Calculated properties

HCO(ads) on Al-terminated CuAl₂(001), θ phase
functional: rev-vdW-DF2
remark: this method missed its lab check
formation energy relative to CH₄(g), H₂O(g) and H₂(g): 0.56 eV

InGaZnO4 (R3m) with H on 2.78% of the O sites (1.4×10²¹ cm⁻³), crystal with Ga and Zn in separate layers, periodic array of neutral dopants, site beside 1 Ga and 3 Zn, at the undoped r2SCAN lattice, site symmetry m, no spin-orbit coupling
functional: HSE06 on r²SCAN geometries
remark: this method missed its lab check
calculated shift in band-gap energy when the undoped host is given as many electrons, balanced by a uniform positive background charge: -0.130 eV
absorption-edge blueshift for the pristine host with as many added electrons and a uniform compensating background: 1.257 eV
optical effective mass of the undoped host with the same number of electrons added in a jellium background: 0.443 m_0
unscreened free-carrier plasma energy of the undoped crystal with as many electrons and a uniform neutralising background: 2.06 eV

gaseous CH2FCF2⁺, singlet, cation of: 1,1,2-trifluoroethyl radical
functional: ωB97X-D3(BJ)
smallest carbon-fluorine bond distance: 1.241 Å
r_max(C–F): 1.341 Å
C–C separation: 1.487 Å
carbon–hydrogen bond length: 1.104 Å

β-Si₃N₄(0001) (6.0 NH₂/nm², 6.0 NH/nm²), surface N atom (bonded to H and Si, and to Hf of the adsorbate; accepting an H bond from N; 0.1 Å above the adsorbate-free surface's top heavy atom) beside the adsorbed product of the step N-H* + Hf(OtBu)4 → N-Hf(OtBu)3* + tBuOH, adsorbed at an areal density of 0.67/nm²
functional: r²SCAN on r²SCAN+rVV10 geometries
remark: the product may have lower forms
Bader charge on N in the ground state: -1.80 e
Q_Bader of N (final state, incl. core-hole charge): -1.47 e

Pd₂LuSi₂ in I4/mmm
functional: RPBE + Boltzmann transport
remark: the same calculation in r2SCAN missed its lab check
phonon-limited electrical resistivity along a at 295 K: 24.1 μΩ-cm
c-axis phonon-limited resistivity at 295 K: 10.2 μΩ-cm
orientationally averaged phonon-limited resistivity at 295 K: 16.6 μΩ-cm

reaction TaN* → Ta* + N* on N-terminated ε-TaN(10-11)
functional: r²SCAN+rVV10//rev-vdW-DF2
remark: this method puts whole depositions too far uphill
ΔE_r (each adsorbed species calculated separately): 1.41 eV

wurtzite AlN alloyed with Mg and Ti at 8.33% and 8.33% of the cation sites, respectively, (0001) film, biaxial strain ε = 0%, one quasi-random cation arrangement in an Al₄₀Mg₄Ti₄N₄₈ cell
functional: DFT (PBEsol)
remark: not checked against measurements
static relative permittivity ε_r normal to c at constant strain: 9.13
static dielectric constant parallel to c at constant strain, ε_∥^S: 11.77

amorphous SiO₂ surface bearing 4.1 OH groups per nm², reaction O-H* + Mo(cht)(CO)3 → O-Mo(CO)3(cht·H)* (Mo(cht)(CO)3 = tricarbonyl(cycloheptatriene)molybdenum) at a full inhibitor layer of (dimethylamino)trimethylsilane (bound by SiMe3(NMe2) + H* → SiC3H9* + C2H7N; 2.8 per nm²), 1.45 nm² periodic slab, gas held at 10 Pa
functional: transition-state theory on HSE06-D3(BJ)//r²SCAN+rVV10
remark: not checked against measurements; an upper limit; from a constrained structure, not a true saddle; one patch of a glass that a learned potential made; the slab has a lower form; the true top may be higher; with estimated vibrations
E_a(from adsorbed state, 250 °C) in the Arrhenius rate law: 2.42 eV
common logarithm of the forward reaction rate coefficient (per second, from the adsorbed state) at 250 °C: -10.7
lg of the reactive collision probability at the surface at 250 °C: -23.4

amorphous Ta₂O₅ surface bearing 4.7 OH groups per nm², MoCl5 adsorbed on a full inhibitor layer of butylphosphonic acid (bound by BuPO3H2 + OH* → PC4H10O3* + H2O; 4.7 per nm²), 1.27 nm² periodic slab, gas held at 10 Pa
functional: transition-state theory on optB88-vdW//r²SCAN+rVV10
remark: not checked against measurements; one patch of a glass that a learned potential made; the slab has a lower form; with estimated vibrations
base-10 logarithm of the equilibrium fractional coverage of the intact adsorbate at 400 °C, without reactions: -7.5

single Ir adatom on Ir(111) with 25% of the surface-layer atoms replaced by W
functional: RPBE
remark: not checked against measurements; the added element's arrangement is assumed
activation energy for adatom hopping along the easiest direction: 1.011 eV

amorphous indium gallium oxide with an atomic In:Ga ratio of 3:1, In atom (bonded to 6 O at 2.09 to 2.48 Å), defect-free, melt-quenched sample 4
functional: HSE06 on r²SCAN geometries
remark: such values missed their lab check, which had only other elements; a learned potential made the glass; the sign means little, as η is near 1
¹¹⁵In quadrupolar coupling constant C_Q: 294 MHz

amorphous In-Ga-Zn oxide (In:Ga:Zn = 1:2:1), O atom (neighbours In at 2.15 Å (which has 5 O), In at 2.17 Å (5 O), In at 2.18 Å (5 O), In at 2.19 Å (6 O); 2.79 Å from the defect) at an O vacancy (charge +1; the missing O was bonded to 2 In, 1 Ga and 1 Zn; nearest metals Zn at 2.1 Å, In at 2.2 Å, In at 2.3 Å, Ga at 2.5 Å and In at 3.3 Å)
functional: LAK on r²SCAN geometries
remark: not checked against measurements; a learned potential made the glass; this form is never the stable one in HSE06
one-third of the trace of the ¹⁷O hyperfine tensor: -60.6 MHz
¹⁷O hyperfine tensor eigenvalue closest to zero: -52.7 MHz
¹⁷O hyperfine principal value (intermediate in magnitude): -53.3 MHz
oxygen-17 principal hyperfine parameter A of largest magnitude: -75.8 MHz

a-SiO₂ on (2̄01)-oriented β-Ga₂O₃, model's 25 Ga atoms bonded to six O in the β-Ga2O3 in a stack
functional: PBEsol on HSE06 geometries
remark: atoms' shifts narrowly missed their lab check; one small model of the interface
mean initial-state Ga 2p binding-energy shift (relative to the mean line inside the β-Ga2O3): -0.13 eV
lowest initial-state Ga 2p binding-energy shift (relative to the mean line inside the β-Ga2O3): -0.79 eV
highest initial-state Ga 2p binding-energy shift (relative to the mean line inside the β-Ga2O3): 0.46 eV

HNEt2 adsorbed on bare Rh(111), undissociated, 1.01 molecules/nm²
functional: r²SCAN+rVV10
surface deformation energy: 0.09 eV
E(adsorbate in adsorbed geometry) − E(relaxed free adsorbate): 0.16 eV
interaction energy of adsorbate and substrate frozen in their adsorbed geometries: -1.93 eV
adsorption energy contribution from nonlocal vdW correlation: -0.54 eV

InCu₄Mg in F4̄3m
functional: DFT (r2SCAN)
a-axis length: 6.9857 Å
measured: a = 7.059 Å (diffraction)

interstitial O in amorphous In-Ga-Zn oxide (In:Ga:Zn = 3:2:1)
functional: HISS
remark: a learned potential made the glass; not checked against measurements, and a related check on crystals missed
site-to-site variation (standard deviation) of the 0/-2 defect level: 0.16 eV
std. dev. among sites of the 0/-2 transition energy level w.r.t. the VBM: 0.17 eV